DFT results

HSE06 predicts that Ag2ZnSiS4 [Pc] has a formation energy per atom of -0.62 eV per atom.
r²SCAN predicts that PbHo2C [P63/mmc] has a formation energy per atom of -0.69 eV per atom.
r²SCAN gives BaRhBi [Pnma] a formation energy per atom of -0.57 eV per atom.
r²SCAN+rVV10 gives SiO2 [I-42d] a formation energy per atom of -3.03 eV per atom. As measured, SiO2 (amorphous, vitreous) has a formation enthalpy of -903.49 kJ/mol (298 K).
r²SCAN+U predicts that huntite-type erbium iron borate [R32] has a formation energy per atom of -2.50 eV per atom.
r²SCAN predicts that AgCu2AsTe4 [I-4] has a formation energy per atom of -0.04 eV per atom.
r²SCAN predicts that AuAg2Hf2 [Cmcm] has a formation energy per atom of -0.17 eV per atom.
r²SCAN predicts that TbMnSi [P4/nmm] has a formation energy per atom of -0.67 eV per atom.
r²SCAN+rVV10 predicts that CuAu-ordered InAlAs2 [P-4m2] has a formation energy per atom of -0.47 eV per atom.
r²SCAN gives rock-salt yttrium arsenide [Fm-3m] a formation energy per atom of -1.82 eV per atom. When YAs (Fm-3m) is measured, the formation enthalpy is -324 kJ/mol (298 K, thermochemical tables).
r²SCAN predicts that Mo3Nb4Ti [P4/mmm] has a formation energy per atom of -0.08 eV per atom.
r²SCAN+rVV10 gives Ba3ZnGa [Cmcm] a formation energy per atom of -0.26 eV per atom.
HSEsol gives InZn2NaTe4 [I-42m] a formation energy per atom of -0.59 eV per atom.
r²SCAN predicts that zinc-blende indium antimonide has a formation energy per atom of -0.25 eV per atom. Experimentally, it has a formation enthalpy of -30.5 kJ/mol, or -0.158 eV/atom (zincblende, 300 K).
HSE06 predicts that TiNa2TeO6 [R3] has a formation energy per atom of -1.99 eV per atom.
optB86b-vdW predicts that Pb3S2I2 [C2/m] has a formation energy per atom of -0.58 eV per atom.